First-principles data

Measurements on unstrained YB2 (P6/mmm) find a volume of 11.98 Å³/atom (diffraction). According to PBEsol, AlB2-type YB2 (biaxial ε∥ = +1.6%, (0001) plane) has a volume of 12.1 Å³ per atom.
At the PBE level, Sr3CdFe2O6 (C2/m, #12) (biaxial ε∥ = -0.8%, (100) plane) shows a density of states within about 0.4 eV of the Fermi level of 0.338 states/eV per atom, a spin polarisation near the Fermi level of -53.94 %, a largest spin moment on one atom of 2.956 μB, an energy relative to the unstrained cell of 1.470 meV/atom and a mean in-plane stress, positive in tension of -1.702 GPa.
At the SevenNet-0 (machine-learned potential) level, ordered NiGe0.625Si0.375 (Pm, #6) shows a shear modulus (Hill average) of 32.09 GPa, a Young's modulus (Hill average) of 89.50 GPa, a Poisson's ratio (Hill average) of 0.395, a longitudinal speed of sound in a polycrystal of 5.032 km/s, a transverse speed of sound in a polycrystal of 2.100 km/s and an elastic Debye temperature of 300.2 K.
According to RPBE+D3, ordered P2S1.5Se1.5 (Cm, #8) (biaxial ε∥ = +2.4%, (001) plane) has a density of states within about 0.2 eV of the Fermi level of 0.131 states/eV per atom.
According to r²SCAN, SrN2 (I4/mmm, #139) (constrained to the CaN2 lattice) (remark: without LO-TO splitting) has a highest zone-center phonon frequency of 1686 cm⁻¹.
At the PBEsol level, Co3Fe2Ni (Pmm2, #25) shows a density of 8.992 g/cm³, a mean distance to the nearest neighbour of 2.460 Å, a lattice constant a of 2.466 Å, a lattice constant b of 3.486 Å, a lattice constant c of 7.459 Å and a mean distance from the Co site to its 12 nearest neighbours of 2.470 Å.
According to PBEsol, Fe2S3O12 (R-3) (+2% biaxial strain in the (0001) plane, other dimensions held) has a net magnetic moment of 0.59 μB per atom.
According to MACE-MPA-0 (machine-learned potential), AgNi2Sn (Pmm2) (remark: without LO-TO splitting) has a highest zone-center phonon frequency of 204 cm⁻¹.
At the GFN1-xTB (tight binding) level, ordered Ge0.75Sn0.25 (P-4m2, #115) (uniaxial strain ε = -1.2% along [110]) shows an energy relative to the unstrained cell of 0.694 meV/atom and a uniaxial stress, positive in tension of -0.706 GPa.
According to r²SCAN, InGaSe2 (I222) (+1.5% biaxial strain in the (001) plane, other dimensions held) has an energy relative to the unstrained cell of 2.549 meV/atom and a mean in-plane stress, positive in tension of 1.117 GPa.
According to PBEsol, ZrMoCSi (R3m, #160) has a formation energy of -0.46 eV per atom.
At the PBEsol level, ordered Sn0.125Si0.875C (P3m1, #156) (uniaxial strain ε = -1% along [0001]) shows a volume of 10.9 Å³ per atom.
At the PBE level, HgIn (R-3m, #166) shows a density of states within about 0.2 eV of the Fermi level of 0.442 states/eV per atom and a mean Fermi velocity of 11.89 10⁵ m/s.
According to PBEsol, NbWRu2O8 (P2/m) has a theoretical band gap of 0.00 eV.
At the PBE level, Ti5MoC6 (C2/m, #12) shows a formation energy of -0.83 eV per atom.
According to PBEsol, ordered AlP0.25As0.75 (Pmm2, #25) (constrained to the Ga4PAs3 lattice) has an elastic Debye temperature of 409.5 K.
At the SevenNet-0+D3(BJ) (machine-learned potential) level, ordered HfS1.2Se0.8 (Cm, #8) (biaxial ε∥ = -3%, (001) plane) shows an energy relative to the unstrained cell of 18.47 meV/atom and a mean in-plane stress, positive in tension of -4.537 GPa.
According to PBE, TiTaSi2 (Pmmm, #47) has a lowest optical phonon at the zone centre (negative if imaginary) of -53.23 cm⁻¹.
According to LDA, Ba2OS (R-3m) has a volume of 25.2 Å³ per atom.
According to RPBE, In3AlP2N2 (Amm2) has a theoretical band gap of 0.00 eV.
At the PBEsol level, a freestanding sheet of ZrSSe (+2% equibiaxial in-plane strain) (remark: doubtful) shows an electron affinity of 5.18 eV.
Experiment gives Au (Fm-3m) a bulk modulus of 180 GPa (fcc). According to r²SCAN, Au has a bulk modulus of 154 GPa.
According to HSEsol, HfTi2GeO8 (Cm, #8) has a theoretical band gap of 3.91 eV.
At the PET-OMat-S (machine-learned potential) level, ordered CrSe0.5Te0.5 (P-3m1, #164) shows a volume of 21.4 Å³ per atom.